Simulation summary

Task: estimate the HSE06 result for SrTiN2 [R-3m, rhombohedral] (lattice fixed to that of SrHfN2).
Answer: theoretical band gap 0.82 eV
In the lab, unstrained SrTiN2 (P4/nmm) shows a band gap of 1.63 eV (polycrystal, optical absorption edge).

Q: What does r²SCAN give for K2HgSiS2Se2 [C2, monoclinic]?
A: The theoretical band gap is 1.37 eV.

Q: What does SOGGA give for MgNi2Ga [P4/mmm, tetragonal]?
A: The theoretical band gap is 0.00 eV.

Task: estimate the SCAN+rVV10 result for ordered In0.5Ga0.5S0.5Se0.5 [C2/m, monoclinic].
Answer: theoretical band gap 1.28 eV

Task: estimate the PBEsol result for MgCdZnS3 [R3m, rhombohedral] (+2% [11-20] uniaxial strain).
Answer: theoretical band gap 1.65 eV

Task: estimate the r2SCAN+D3(BJ)-ATM result for TiIrCu [Cmcm, orthorhombic] (lattice fixed to that of ZrIrCu).
Answer: theoretical band gap 0.00 eV

Task: estimate the PBEsol result for ordered Si0.5Sn0.5 [Imm2, orthorhombic] (at 4 gigapascals).
Answer: theoretical band gap 0.00 eV

Task: estimate the GW (G0W0@PBEsol) result for CdZn5Te6 [P-4m2, tetragonal].
Answer: theoretical band gap 1.91 eV

Q: What does r²SCAN give for Ca3Sn2PbTe6 [C2/m, monoclinic]?
A: The theoretical band gap is 0.67 eV.

Task: estimate the HSE06 result for GaAl4P5 [I-4] (-0.5% biaxial strain in the (110) plane).
Answer: theoretical band gap 2.23 eV

Q: What does PBEsol give for Co2TaAl3 [Cmmm]?
A: The theoretical band gap is 0.00 eV.

Task: estimate the HSE06+D3(BJ) result for HfZrS2Se2 [P2/m].
Answer: theoretical band gap 0.88 eV

Task: estimate the HSE12s result for rutile-type ZrO2.
Answer: theoretical band gap 5.51 eV
Experimentally, ZrO2 (phase not stated) has a band gap of 5.8 eV.

Task: estimate the HSE06 result for ordered In0.5Al0.5P0.5As0.5 [Pmm2, orthorhombic] (lattice fixed to that of InGaPAs).
Answer: theoretical band gap 1.63 eV

Task: estimate the PBEsol result for B2 NiAl (+2.25% shear, axes [001] and [110]).
Answer: theoretical band gap 0.00 eV
When unstrained NiAl (CsCl structure, Pm-3m) is measured, the band gap is 0 eV (metallic, no gap).

Q: What does MS0 give for Hf2AuNi [Amm2, orthorhombic]?
A: The theoretical band gap is 0.00 eV.

Q: What does B3PW91 give for AgAlSe2 [P4_2/m, tetragonal]?
A: The theoretical band gap is 3.77 eV.
As measured, AgAlSe2 (chalcopyrite, I-42d) has a band gap of 2.55 eV.

Q: What does HSE06 give for YTeF [Pnma, orthorhombic] (lattice fixed to that of YSeF)?
A: The theoretical band gap is 1.95 eV.

Q: What does HSE06 give for Ca2Pb3O8 [C2/m]?
A: The theoretical band gap is 2.48 eV.

Task: estimate the PBEsol+U result for Gd2Ir3Ga [R-3m, rhombohedral].
Answer: theoretical band gap 0.00 eV

Task: estimate the LDA result for YSH [P63/mmc] (+2% biaxial strain in the (11-20) plane).
Answer: theoretical band gap 1.76 eV

Task: estimate the HISS result for BaTiAsPS8 [P3, trigonal].
Answer: theoretical band gap 1.81 eV

Task: estimate the PBEsol+DMFT result for Fe4Ir [I4/m, tetragonal] (+1% [110] uniaxial strain).
Answer: theoretical band gap 0.00 eV

Q: What does SCAN give for SrZnP [C2/m] (on the lattice of CaZnP)?
A: The theoretical band gap is 0.94 eV.